Simulation summary

Cu2MnIn (Fm-3m)
functional: r2SCAN+rVV10
unit-cell edge length a: 6.141 Å
experimental value: a = 6.21 Å (L2_1 Heusler)

C49 ZrSi₂
functional: r2SCAN meta-GGA
formation energy per atom: -0.7 eV atom⁻¹
experimental value: formation enthalpy -159.5 kJ/mol (orthorhombic)

LaCuOTe (P4/nmm)
functional: rev-vdW-DF2
atomic volume: 20 Å^3/atom

cubic Mg₂Si
functional: r2SCAN+rVV10
longitudinal sound speed c_l: 7.97 km s⁻¹
transverse sound velocity: 5.06 km s⁻¹
Debye temperature: 600 K
experimental value: Debye temperature 450 K (300 K)

defect chalcopyrite ZnGa2Se4 (I-4)
functional: RPBE
calculated band gap E_g: 1.4 eV
experimental value: band gap 2.47 eV (powder, 295 K, diffuse reflectance)

hexagonal ReB2 (P63/mmc)
functional: r2SCANh
Debye temperature: 764 K
experimental value: Debye temperature 731 K (hexagonal ReB2 type, 295 K, from elastic constants, resonant ultrasound spectroscopy)

hcp Zn (P63/mmc)
functional: BLYP
remark: it relaxed far from the starting structure
unit-cell edge length a: 2.636 Å
lattice constant c: 5.999 Å
experimental value: a = 2.66 Å (hex)

cubic BaTiO₃
functional: revTPSS
atomic volume: 13 Å^3/atom
experimental value: volume 13.61 Å³/atom (diffraction)

GdFeO3 (Pnma)
functional: optB88-vdW
spin contribution to the Gd magnetic moment: 6.79 Bohr magnetons
spin contribution to the Fe magnetic moment: 3.51 Bohr magnetons

BN (F4̄3m), on the r2SCAN+D4 structure
functional: r2SCAN meta-GGA
optical dielectric constant: 4.45
experimental value: electronic permittivity 4.5

8H hexagonal perovskite LiBa₄Ta₃O₁₂
functional: BLYP
formation energy per atom: -3.1 eV atom⁻¹

La2Ti2O7 (P21), on the r2SCAN structure
functional: HSE06 hybrid DFT
calculated smallest valence-to-conduction band separation at the same k-point: 4.50 eV
experimental value: band gap 3.8 eV (monoclinic perovskite)

K2Mo2O7 (P-1)
functional: revPBE+D3
optical dielectric constant: 3.19

Li(H₂SeO₃)(HSeO₃) (Pc), on the r2SCAN structure
functional: DD-r2SCANH with spin-orbit coupling
calculated smallest valence-to-conduction band separation at the same k-point: 7.68 eV
experimental value: optical gap 4.9 eV (single crystal, 293 K, optical absorption edge)

Na₃Li(SO₄)₂·6H₂O (R3c)
functional: AM05
unit-cell edge length a: 8.499 Å
lattice constant c: 30.570 Å
experimental value: a = 8.44, c = 30.19 Å

cubic vacancy-ordered double perovskite Rb₂TeI₆
functional: RPBE
formation energy per atom: -0.8 eV atom⁻¹